First-principles data

BaZrN2O8 (P-3m1) by DFT (PBEsol) => cell volume per atom 13.3 Å³/atom
orthorhombic lanthanum yttrium oxide (Pnma), (001) in-plane biaxial strain of +1.2% by r2SCAN meta-GGA => static εr 36.8; vs expt.: LaYO3 (Pnma): static permittivity 29 (film, La2O3 and Y2O3 combined 1:1)
Ag2InAlSeS3 (P1) by r2SCAN meta-GGA => static εr 8.9
Na2LiSb (F-43m) by HSE06 hybrid DFT => computed bandgap energy 1.25 eV
GeCl4 (germanium tetrachloride) (I-42m) by SevenNet-l3i5+D3(BJ) (machine-learned potential) => formation energy from the elements -1.05 eV atom⁻¹
Sn4S5 (I4/m), (110) in-plane biaxial strain of +1.2% by r2SCAN meta-GGA => average DOS within approximately ±0.2 eV of the Fermi level 0.404 states/eV per atom, total energy per atom referenced to zero strain 1.915 meV/atom, average in-plane stress (tensile positive) 1.035 GPa
delafossite CuAlO2 (R-3m), +2% uniaxial strain along [0001], other dimensions held by HSE06+BSE => binding energy E_bind of the lowest momentum-direct exciton 0.761 eV, lowest dipole-allowed exciton energy 3.585 eV, index of refraction n at a wavelength of 589 nm accounting for electron-hole attraction 2.470
chalcopyrite silver gallium sulfide (I-42d), +1.2% [110] uniaxial strain by DFT (PBEsol) (remark: without LO-TO splitting) => highest phonon wavenumber at q = 0 (without LO–TO splitting) 352 cm-1; vs expt.: unstrained AgGaS2 (I-42d): highest zone-centre phonon 368 cm⁻¹ (a transverse E mode)
CdGa2SiAs4 (I-42m) by r2SCAN meta-GGA (remark: without LO-TO splitting) => highest phonon wavenumber at q = 0 (without LO–TO splitting) 390 cm-1
HfNbMo2 (Fm-3m) by MGGAC => average DOS within approximately ±0.2 eV of the Fermi level 1.141 states/eV per atom, mean carrier speed at the Fermi energy 5.284 10⁵ m/s
InGa2AlP2As2 (Cm) by HSE06 hybrid DFT => highest Gamma-point phonon wavenumber of the calculated cell 425.2 cm-1, energy relative to the composition-weighted average of In3AlP2As2 and Ga3AlP2As2 in their Cm forms 14.36 meV/atom
Sr2Ag3AuAl6 (P-6m2) by r²SCAN+SOC (remark: doubtful: it includes the strain energy of another functional's geometry) => formation energy from the elements -0.38 eV atom⁻¹